DFT results

1. Au (gold) [C2/m]: DFT-PBEsol lattice parameter a 4.965 Å, cell length b 2.866 Å, c 7.362 Å, density 19.21 g/cm3, mean nearest-neighbour distance 2.866 Å, lattice parameter β (conventional cell) 102.8 deg; vs experimental value: Au (fc cubic, Fm-3m): density = 19.3 g/cm³ (293 K)
2. kesterite Cu2ZnGeS4 [I-4], Ga substituting for Zn, 1 in 4: DFT-r2SCAN lattice parameter a 5.335 Å, c 10.54 Å, average nearest-neighbor distance at the 4-coordinate dopant site 2.310 Å, per-atom volume change ΔV/V0 1.231 %
3. GaCd2AgTe4 [I-42m], Sn incorporated on the Ga sublattice, 1 in 4: DFT-r2SCAN lattice parameter a 6.495 Å, c 12.76 Å, average nearest-neighbor distance at the 4-coordinate dopant site 2.910 Å, per-atom volume change ΔV/V0 2.098 %
4. inverse Heusler CoMn2Ge: DFT-PBEsol (remark: doubtful) lattice parameter a 5.648 Å, density 8.900 g/cm3, mean nearest-neighbour distance 2.446 Å, separation of the closest pair of atoms 2.446 Å; vs experimental value: a = 5.8 Å (polycrystal, powder XRD)
5. CaAl3Ge [P1]: DFT-PBEsol lattice parameter a 4.240 Å, cell length b 4.259 Å, c 6.327 Å
6. CrIn2TeO8 [Cmmm]: DFT-r2SCAN lattice parameter a 6.569 Å, cell length b 6.861 Å, c 6.245 Å, density 6.339 g/cm3, mean nearest-neighbour distance 1.936 Å, separation of the closest pair of atoms 1.829 Å
7. BeSn2ZnTe4 [P-1]: DFT-PBEsol lattice parameter a 4.093 Å, cell length b 7.322 Å, c 7.175 Å, density 6.717 g/cm3, mean nearest-neighbour distance 2.819 Å, mean bond length at the Be site for 6-fold coordination 2.726 Å
8. Ga2CoIr [Fm-3m], Fe incorporated on the Ir sublattice, 1 in 8: DFT-PBEsol lattice parameter a 5.866 Å, average nearest-neighbor distance at the 8-coordinate dopant site 2.460 Å, per-atom volume change ΔV/V0 -1.271 %